Computed values

formula, space group, case, method, remark, result, observed
Zn₃Y, Pm3̄m, -, TM, -, V/N 18.1 A^3/atom, Zn3Y (Pnma): volume 18.62 Å³/atom (diffraction)
Ge₄As₇N, R3, -, r2SCAN meta-GGA, -, mass density 5.934 g/cm3; ⟨d_NN⟩ 2.264 Å; lattice constant a 8.623 Å; lattice parameter c 10.81 Å; mean first-shell distance at the Ge site 2.442 Å, -
TlCl₂Br, Cm, -, r2SCAN+rVV10, -, calculated min. direct gap 2.137 eV, -
GaAl₂N₃, P4/nmm, +1.2% (110) biaxial strain, DD-RSH-CAM, -, calculated band gap E_g 4.12 eV, "GaAl2N3 (alloy, P63mc): band gap 4.87 eV (film, optical transmittance and reflectance)"
CuAl2-type Ta2Ni, I4/mcm, -1.5% biaxial strain in the (001) plane, HSE06 hybrid DFT, without LO-TO splitting, highest Γ-point phonon frequency 346 cm⁻¹, -
CdI2-type HfSe₂, -, -, r2SCAN+D3(BJ), -, maximum zone-centre phonon frequency ω_max of the modelled cell 221.7 cm⁻¹, -
Sc₂Se₃, C2/m, -, MACE-MPA-0+D3(BJ) (machine-learned potential), -, formation enthalpy -1.71 eV per atom, -
InGeGaTe₃, P3m1, -, DFT (PBEsol), -, D(E) averaged from about 0.2 eV below to about 0.2 eV above E_F 0.445 states/eV per atom; direction-averaged Drude plasma frequency 4.482 eV; in-plane Drude plasma frequency 4.432 eV; unscreened plasma frequency along c 4.582 eV; directionally averaged resistivity–mean free path product 20.01 10⁻¹⁶ Ω m²; ρ_0λ within the basal plane 20.28 10⁻¹⁶ Ω m², -